Q: What does PBE give for ZnNiSb2 in P-3m1?
A: The mass density is 7.529 g cm⁻³, the avg. NN distance r$_{NN}$ is 2.628 angstrom, the a-axis length is 4.271 angstrom, the c-axis lattice parameter is 5.132 angstrom and the avg. NN distance at the Zn site (8 neighbors) is 2.803 angstrom.

Q: What does PBEsol give for CuPt-ordered InGaP2 in R3m?
A: The mass density is 4.505 g cm⁻³, the avg. NN distance r$_{NN}$ is 2.402 angstrom, the a-axis length is 3.999 angstrom, the c-axis lattice parameter is 19.68 angstrom and the avg. NN distance at the P site (4 neighbors) is 2.454 angstrom.

Q: What does PBE give for trigonal CdMnSSe in P3m1, #156 (spins alternating (10-10) planes)?
A: The mass density is 4.535 g cm⁻³ and the avg. NN distance r$_{NN}$ is 2.465 angstrom.

Q: What does PBE give for GaB2P3 in I-4m2?
A: The mass density is 3.539 g cm⁻³, the avg. NN distance r$_{NN}$ is 2.066 angstrom, the a-axis length is 3.398 angstrom, the c-axis lattice parameter is 14.97 angstrom and the avg. NN distance at the B site (4 neighbors) is 2.024 angstrom.

Q: What does r2SCAN give for orthorhombic N$_3$PZr in Amm2, #38?
A: The mass density is 3.756 g cm⁻³, the avg. NN distance r$_{NN}$ is 1.730 angstrom, the a-axis length is 2.977 angstrom, the cell parameter along the b axis is 5.509 angstrom, the c-axis lattice parameter is 8.854 angstrom and the avg. NN distance at the Zr site (5 neighbors) is 2.112 angstrom.

Task: estimate the PBEsol result for rhombohedral CrN$_4$Nb$_2$Ta in R$\bar{3}$m, #166.
Answer: mass density 9.858 g cm⁻³, avg. NN distance r$_{NN}$ 2.137 angstrom, a-axis length 3.061 angstrom, c-axis lattice parameter 29.58 angstrom and avg. NN distance at the Cr site (6 neighbors) 2.073 angstrom

Q: What does PBEsol give for orthorhombic O$_5$Si$_2$Zn in Cmcm, #63?
A: The mass density is 4.362 g cm⁻³, the avg. NN distance r$_{NN}$ is 1.739 angstrom, the a-axis length is 3.179 angstrom, the cell parameter along the b axis is 9.922 angstrom, the c-axis lattice parameter is 9.730 angstrom and the avg. NN distance at the Si site (6 neighbors) is 1.876 angstrom.

Q: What does rev-vdW-DF2 give for monoclinic CSeTe$_3$ in Cm, #8?
A: The mass density is 6.144 g cm⁻³, the avg. NN distance r$_{NN}$ is 2.423 angstrom, the a-axis length is 13.58 angstrom, the cell parameter along the b axis is 3.581 angstrom, the c-axis lattice parameter is 11.01 angstrom and the lattice parameter β (conventional cell) is 107.0 °.

Q: What does PBE give for rhombohedral ordered NiS$_{0.5}$Se$_{0.5}$ in R$\bar{3}$m, #166?
A: The mass density is 6.633 g cm⁻³, the avg. NN distance r$_{NN}$ is 2.383 angstrom, the a-axis length is 3.448 angstrom, the c-axis lattice parameter is 16.66 angstrom and the average distance from the Ni site to its first coordination shell is 2.575 angstrom.

Task: estimate the PBEsol result for orthorhombic tantalum pentoxide in Pmmn, #59.
Answer: mass density 7.585 g cm⁻³, avg. NN distance r$_{NN}$ 1.935 angstrom, a-axis length 3.846 angstrom, cell parameter along the b axis 13.02 angstrom, c-axis lattice parameter 3.865 angstrom and avg. NN distance at the Ta site (5 neighbors) 1.949 angstrom
In the lab, Ta2O5 (α, tetragonal) shows a density of 8.37 g/cm³.

Q: What does PBEsol give for cubic AuCu$_2$ in Fm$\bar{3}$m, #225?
A: The mass density is 10.99 g cm⁻³, the avg. NN distance r$_{NN}$ is 2.514 angstrom, the a-axis length is 5.807 angstrom and the avg. NN distance at the Cu site (4 neighbors) is 2.514 angstrom.

Task: estimate the PBEsol result for TaSiC2 in P3m1.
Answer: mass density 7.964 g cm⁻³, avg. NN distance r$_{NN}$ 1.966 angstrom, a-axis length 3.203 angstrom, c-axis lattice parameter 10.94 angstrom and avg. NN distance at the Ta site (4 neighbors) 2.062 angstrom

Q: What does r2SCAN give for monoclinic ordered Si$_{0.5}$Ge$_{2.5}$P$_4$ in Pm, #6?
A: The mass density is 3.330 g cm⁻³, the avg. NN distance r$_{NN}$ is 2.298 angstrom, the a-axis length is 9.850 angstrom, the cell parameter along the b axis is 3.750 angstrom, the c-axis lattice parameter is 9.893 angstrom and the lattice parameter β (conventional cell) is 119.3 °.

Q: What does PBEsol give for zinc-blende ZnS in F$\bar{4}$3m, #216 (-0.75% biaxial strain in the (110) plane)?
A: The mass density is 4.245 g cm⁻³, the avg. NN distance r$_{NN}$ is 2.311 angstrom, the shortest S–neighbor distance in the first coordination shell is 2.311 angstrom, the longest S bond length in the first coordination shell is 2.316 angstrom and the lattice strain Δd/d$_0$ of the (110) planes is 0.580 %.
In the lab, unstrained ZnS (α, cubic, F-43m) shows a density of 4.09 g/cm³ (293 K).

Q: What does PBE give for TiMoAl4 in Amm2?
A: The mass density is 4.449 g cm⁻³, the avg. NN distance r$_{NN}$ is 2.683 angstrom, the a-axis length is 3.727 angstrom, the cell parameter along the b axis is 3.853 angstrom, the c-axis lattice parameter is 13.09 angstrom and the avg. NN distance at the Mo site (12 neighbors) is 2.811 angstrom.

Q: What does PBEsol give for hexagonal CaPd$_5$ in P6/mmm, #191?
A: The mass density is 9.063 g cm⁻³, the avg. NN distance r$_{NN}$ is 2.708 angstrom, the a-axis length is 5.254 angstrom, the c-axis lattice parameter is 4.385 angstrom and the average distance from the Pd site to its first coordination shell is 2.653 angstrom.
Experimentally, it has a = 5.147, c = 4.224 Å (diffraction).